First-principles data

formula & symmetry & case & experimental value & theory & remark & volume [Å³ per atom] \\
\hline
Ba2HfTiRh2As4 & C222 & - & - & PET-OMAD-S (machine-learned potential) & - & 22.0 \\
CdSnP$_{2}$ chalcopyrite & - & - & - & PET-OMAD-S (machine-learned potential) & - & 25.0 \\
CsCl-type CaPd & - & - & - & TPSS & - & 21.6 \\
orthorhombic Ta$_{2}$WCO$_{2}$ & Amm2, #38 & - & - & PBEsol & - & 11.0 \\
trigonal InCdBiCl$_{6}$ & P312, #149 & - & - & r²SCAN & - & 32.0 \\
tetragonal ordered Ta$_{0.5}$Nb$_{0.5}$Ru & P4/mmm, #123 & - & - & PET-OMAD-S (machine-learned potential) & - & 15.6 \\
rhombohedral Zr$_{3}$S$_{2}$Se$_{4}$ & R3, #146 & - & - & SevenNet-l3i5+D3(BJ) (machine-learned potential) & - & 23.9 \\
orthorhombic Bi$_{2}$O$_{2}$Te & Fmmm, #69 & - & - & r²SCAN & - & 20.4 \\
tetragonal AgCd & P4/mmm, #123 & - & AgCd (Pm-3m): volume 18.46 Å³/atom (diffraction) & AM05 & - & 18.2 \\
orthorhombic BaCuO$_{2}$ & Cmcm, #63 & - & - & HSE06 & - & 16.5 \\
monoclinic Sc$_{2}$Te$_{2}$O$_{6}$ClF & Pm, #6 & - & - & PBEsol & - & 17.1 \\
Li2SnGeSe3S & Cm & +1.6% biaxial strain in the (100) plane & - & PBEsol & - & 23.0 \\
monoclinic WNb & P2$_{1}$/m, #11 & - & - & r²SCAN & - & 16.8 \\
trigonal Hf$_{2}$TaSe$_{4}$Te$_{2}$ & P3m1, #156 & - & - & HSE06+D3(BJ) & - & 23.8 \\
rhombohedral Sb$_{2}$S$_{2}$Se & R-3m, #166 & (0001)-plane biaxial strain: -1.5% & - & r2SCAN+rVV10 & - & 24.9 \\
MgSnSeO6 & P312 & - & - & r2SCAN+D3(BJ) & - & 10.9 \\
trigonal Li$_{2}$CrO$_{2}$ & P-3m1, #164 & - & - & MACE-MPA-0 (machine-learned potential) & not the ground state & 13.0 \\
Ga3B2P5 & R3m & - & - & r2SCAN+rVV10 & - & 16.6 \\
tetragonal RhPdZnAl & P4mm, #99 & - & - & HSE06 & - & 13.6 \\
quartz (SiO$_{2}$) & P3$_{2}$21, #154 & P = 4.5 GPa & SiO2 (P3221) at ambient pressure: volume 12.55 Å³/atom (diffraction) & non-SCC DFTB (tight binding) & - & 10.9 \\
RhSi2 & Fm-3m & - & - & PBEsol & - & 14.9 \\
monoclinic Nb$_{3}$Mo$_{5}$ & C2, #5 & - & - & PBEsol & - & 16.1 \\
W3Ta & Pmm2 & - & - & r2SCAN+rVV10+SOC & - & 16.5 \\
trigonal Cd$_{3}$STe$_{2}$ & P-3m1, #164 & - & - & MS-B86bl & - & 25.5 \\